Within PBE+D3(BJ), V_Zr⁰ in zirconium triselenide (P21/m, No. 11) (32-atom cell) is found to have a density of states N(E) averaged over approximately E_F ± 0.4 eV of 0.327 states/eV per atom.
P_N in rock-salt zirconium nitride (Fm-3m, No. 225) (1 in 16) was studied in PBE, where its density of states N(E) averaged over approximately E_F ± 0.4 eV equals 0.320 states/eV per atom.
Within PBE, Cr_Nb (12-fold site) in niobium boride Nb3B4 (Immm, No. 71) (under -2% of biaxial strain in the (001) plane, 6.67% Cr) is found to have a density of states N(E) averaged over approximately E_F ± 0.4 eV of 0.330 states/eV per atom, a spin polarization near E_F of 8.40 %, a total spin magnetic moment of the cell of 1.602 μB and a max. atomic spin moment m_s of 1.315 μB.
Within PBEsol, a neutral Ta vacancy in YScTa2Ga4As4 (C222) (24-atom cell) is found to have a density of states N(E) averaged over approximately E_F ± 0.4 eV of 0.480 states/eV per atom.
Within r2SCAN+rVV10, tricobalt boride (Pnma, No. 62) is found to have a density of states N(E) averaged over approximately E_F ± 0.4 eV of 0.804 states/eV per atom, a spin polarization near E_F of -63.18 % and a max. atomic spin moment m_s of 1.481 μB. When it is measured, the ordered moment is 1.116 μB (for Co, saturation magnetization).
intermetallic Ag3Sn (R-3m, No. 166) was studied in optB86b-vdW, where its density of states N(E) averaged over approximately E_F ± 0.4 eV equals 0.319 states/eV per atom.
Ge_Al (site 2 of 4) in intermetallic TiTaAl4 (Imma, No. 74) (1 in 16) was studied in PBE, where its density of states N(E) averaged over approximately E_F ± 0.4 eV equals 0.486 states/eV per atom.
Within PBEsol, the niobium selenide Nb5Se4 (I4/m, No. 87) is found to have a density of states N(E) averaged over approximately E_F ± 0.4 eV of 0.536 states/eV per atom.
PtAu (P4/mmm) was studied in PBE, where its density of states N(E) averaged over approximately E_F ± 0.4 eV equals 0.815 states/eV per atom and its alloy formation energy referenced to the Fm-3m phases of platinum and gold equals 76.03 meV/atom.
Al2Ni (P-3m1) was studied in LDA, where its density of states N(E) averaged over approximately E_F ± 0.4 eV equals 0.437 states/eV per atom.
Within r2SCAN+rVV10, Cl_C (next to 1 Nb, 4 Ta and 1 Ti) in tantalum niobium titanium carbide Ta2Nb3TiC6 (Pm, No. 6) (16.7% Cl) is found to have a density of states N(E) averaged over approximately E_F ± 0.4 eV of 0.408 states/eV per atom.
Zr3Se4Te2 (P3m1) was studied in rVV10, where its density of states N(E) averaged over approximately E_F ± 0.4 eV equals 0.210 states/eV per atom.
Within PBE, intermetallic PdZnAl6 (Pmmm, No. 47) is found to have a density of states N(E) averaged over approximately E_F ± 0.4 eV of 0.341 states/eV per atom.
Within PBEsol, trirutile iron tellurate is found to have a density of states N(E) averaged over approximately E_F ± 0.4 eV of 0.481 states/eV per atom, a spin polarization near E_F of -50.49 % and a max. atomic spin moment m_s of 1.165 μB. When it is measured, the ordered moment is 4.19 μB (powder, for Fe, 4.2 K, neutron diffraction).
V_C⁰ (next to 1 Nb, 4 Ta and 1 Ti) in titanium tantalum niobium carbide TiTaNbC3 (I4mm, No. 107) (30-atom cell) was studied in PBE, where its density of states N(E) averaged over approximately E_F ± 0.4 eV equals 0.324 states/eV per atom.
Within r2SCAN, the zirconium tungsten carbide Zr2W2C3 (R3m, No. 160) is found to have a density of states N(E) averaged over approximately E_F ± 0.4 eV of 0.360 states/eV per atom.
Within PBEsol, Co_Ni in intermetallic MnFeNi (P3m1, No. 156) (11.1% Co) is found to have a density of states N(E) averaged over approximately E_F ± 0.4 eV of 1.414 states/eV per atom, a spin polarization near E_F of -1.76 %, a total spin magnetic moment of the cell of 0.519 μB and a max. atomic spin moment m_s of 0.532 μB.
Substitutional vanadium on the Zr site in ordered Hf0.5Zr0.5Mo2 (F-43m, No. 216) (1 in 4) was studied in PBEsol, where its density of states N(E) averaged over approximately E_F ± 0.4 eV equals 0.643 states/eV per atom.
the tungsten molybdenum rhenium sulfide W2MoReS8 (Pmm2, No. 25) was studied in rev-vdW-DF2, where its density of states N(E) averaged over approximately E_F ± 0.4 eV equals 0.231 states/eV per atom.
Re substituting for Ta in W2Ta (P-3m1) (1 in 9) was studied in PBE (remark: doubtful), where its density of states N(E) averaged over approximately E_F ± 0.4 eV equals 0.437 states/eV per atom.
P_Sb in A15 Ti3Sb (25% P) was studied in optB88-vdW, where its density of states N(E) averaged over approximately E_F ± 0.4 eV equals 1.268 states/eV per atom.
A neutral Ti-on-V antisite in TiVGe4 (F222) (36-atom cell) was studied in AM05, where its density of states N(E) averaged over approximately E_F ± 0.4 eV equals 0.439 states/eV per atom.
Within rev-vdW-DF2, intermetallic RbAu5 (P6/mmm, No. 191) (remark: doubtful) is found to have a density of states N(E) averaged over approximately E_F ± 0.4 eV of 0.231 states/eV per atom.
Al6In2CdSr3Sb3 (P31m, No. 157) was studied in LAK, where its density of states N(E) averaged over approximately E_F ± 0.4 eV equals 0.243 states/eV per atom.